{"compound": "orthorhombic WGe5C6", "space_group": "C222, no. 21", "system": "cell parameters taken from WSi5C6", "method": "LDA", "computed band gap [eV]": 0.00}
{"compound": "monoclinic ordered AgInSe1.5S0.5", "space_group": "Pm, no. 6", "system": "+2% strain applied along the [010] axis", "method": "LAK", "computed band gap [eV]": 0.00}
{"compound": "monoclinic Mg3Zn3S2Se4", "space_group": "Cm, no. 8", "system": "uniaxially strained by +2% along [010], zero transverse strain", "method": "HSE06", "computed band gap [eV]": 2.97}
{"compound": "orthorhombic GaAl2N3", "space_group": "Imm2, no. 44", "measured": "GaAl2N3 (alloy, P63mc): band gap 4.87 eV (film, optical transmittance and reflectance)", "method": "HSE06", "computed band gap [eV]": 4.51}
{"compound": "TiZr5C3", "space_group": "R3", "method": "r²SCAN", "computed band gap [eV]": 0.00}
{"compound": "hexagonal La2Ni2SiP", "space_group": "P-6m2, no. 187", "method": "HISS", "computed band gap [eV]": 0.00}
{"compound": "3R-MoS2", "space_group": "R3m", "system": "+1% uniaxial strain along [0001]", "method": "HSE06+D3(BJ)", "computed band gap [eV]": 1.48}
{"compound": "Mg2RhAl2In", "space_group": "C2/m", "method": "LDA", "computed band gap [eV]": 0.00}
{"compound": "InGa5As6", "space_group": "P-4m2", "method": "HSEsol", "computed band gap [eV]": 0.98}
{"compound": "monoclinic strontium orthostannate (Sr2SnO4)", "space_group": "P21/m, no. 11", "system": "cell parameters taken from Sr2GeO4", "measured": "unstrained Sr2SnO4 (Cmce): optical gap 4.6 eV (roughly, at an unstated temperature, by optical absorption)", "method": "DD-r2SCANH", "computed band gap [eV]": 5.94}
{"compound": "trigonal SrSnP2O8", "space_group": "P-3, no. 147", "measured": "SrSnP2O8 (phase not stated): optical gap 3.76 eV (UV absorption edge, UV-Vis absorption)", "method": "HISS+SOC", "computed band gap [eV]": 7.24}
{"compound": "Ta2W2Al", "space_group": "I4/mmm", "method": "PBEsol+SOC", "computed band gap [eV]": 0.00}
{"compound": "monoclinic Sr2GaBiO6", "space_group": "C2/m, no. 12", "method": "PBEsol", "computed band gap [eV]": 0.75}
{"compound": "trigonal VSnS2Se2", "space_group": "P-3m1, no. 164", "system": "under biaxial strain of -1% in the (0001) plane", "method": "HSE06+D3(BJ)", "remark": "doubtful", "computed band gap [eV]": 0.31}
{"compound": "rhombohedral CNH6F", "space_group": "R3m, no. 160", "system": "under biaxial strain of +0.5% in the (0001) plane", "method": "HSE06+D3", "computed band gap [eV]": 8.00}
{"compound": "Cu2Te", "space_group": "C2/m", "measured": "Cu2Te (hexagonal): band gap 1.1 eV (300 K, direct, uncertain)", "method": "TASK", "computed band gap [eV]": 0.00}
{"compound": "Li5NBr2", "space_group": "Immm", "system": "+2.25% shear strain between [010] and [100]", "method": "HSE06", "computed band gap [eV]": 3.36}
{"compound": "cubic AlNi4Sb", "space_group": "F-43m, no. 216", "method": "HSE06", "computed band gap [eV]": 0.00}
{"compound": "orthorhombic Ag7Cu", "space_group": "Fmmm, no. 69", "method": "LDA", "computed band gap [eV]": 0.00}
{"compound": "tetragonal Cu2AuBiSe4", "space_group": "I-42m, no. 121", "method": "HSE06", "computed band gap [eV]": 0.00}
{"compound": "rhombohedral BeCd6SeTe6", "space_group": "R3m, no. 160", "method": "r2SCAN0", "computed band gap [eV]": 2.30}
{"compound": "tetragonal V2IrRh5", "space_group": "I4/mmm, no. 139", "method": "HSE06", "computed band gap [eV]": 0.00}
{"compound": "SiGeO4", "space_group": "Pnc2", "method": "v2-sregTM", "computed band gap [eV]": 3.89}
{"compound": "monoclinic Ta2WNbC2", "space_group": "Pm, no. 6", "method": "PBEsol+DMFT", "computed band gap [eV]": 0.00}